DFT results

- Cu<sub>2</sub>PbTe<sub>3</sub> (space group Imm2): DFT-HSE06 average volume per atom 30 Å³ per atom
- Na2H11PO8 (space group Pmn21), +3% uniaxial strain along [100], other dimensions held: r²SCAN+D3(BJ) E(ε) − E(0) 1.375 meV per atom, uniaxial stress (+ tensile, − compressive) 1.552 GPa
- ZnTiF6 (space group Fm-3m): DFT-HSE06 calculated E<sub>gap</sub> 6.8 eV
- ScCuS<sub>2</sub> (space group R-3m): DFT-PBEsol average volume per atom 21 Å³ per atom; vs lab value: ScCuS2 (P3m1): volume = 18.40 Å³/atom (diffraction)
- 1T-SiTe2 (space group P-3m1): LDA+SOC enthalpy of formation 0.0 eV atom⁻¹
- Sr2GaP2O8F2 (space group P21/c), +1.5% biaxial strain in the (001) plane: DFT-r2SCAN unit-cell parameter a 8.271 angstrom, cell length b 7.405 angstrom, unit cell dimension c 13.34 angstrom, ρ<sub>calc</sub> 4.018 g/cm3, nearest-neighbor distance averaged over all atoms 1.736 angstrom, smallest first-neighbour distance of gallium 1.872 angstrom
- Sc<sub>2</sub>O<sub>3</sub> (scandium(III) oxide) (space group P6<sub>3</sub>/mmc), on the lattice of Ga2O3: DFT-r2SCAN B<sub>0</sub> 355 GPa; vs lab value: unstrained Sc2O3 (Ia-3): bulk modulus = 188 GPa (isothermal)
- Li<sub>2</sub>Ta<sub>2</sub>SeO<sub>3</sub> (space group P3m1): MACE-MPA-0 (machine-learned potential) enthalpy of formation -1.8 eV atom⁻¹
- defect chalcopyrite mercury selenogallate: optB88-vdW calculated E<sub>gap</sub> 0.9 eV; vs lab value: band gap = 1.95 eV (defect chalcopyrite, 298 K)
- Sc<sub>4</sub>BiS<sub>3</sub> (space group I4/mmm), +1% uniaxial strain along [110]: DFT-PBEsol calculated E<sub>gap</sub> 0.0 eV
- Mg2Zn2TeS3 (space group Cm): rMS-RPBEl (remark: doubtful: it includes the strain energy of another functional's geometry) enthalpy of formation -1.0 eV atom⁻¹
- Cr<sub>2</sub>SnC (space group R3m): r²SCAN+rVV10 net magnetic moment μ 1.2 μB/atom
- chalcopyrite cadmium silicon diarsenide, -2.25% biaxial strain in the (100) plane: vdW-DF2 hole effective mass (harmonic mean over directions) 0.101 mₑ
- MoCl<sub>3</sub> (molybdenum(III) chloride) (space group Pm-3m): DFT-PBEsol average volume per atom 26 Å³ per atom; vs lab value: MoCl3 (C2/c): volume = 22.32 Å³/atom (diffraction)
- KTlPb<sub>2</sub>Br<sub>6</sub> (space group R3): DFT (LDA) calculated E<sub>gap</sub> 2.3 eV
- HfTiAg (space group P4/nmm): MACE-MPA-0 (machine-learned potential) B<sub>0</sub> 123 GPa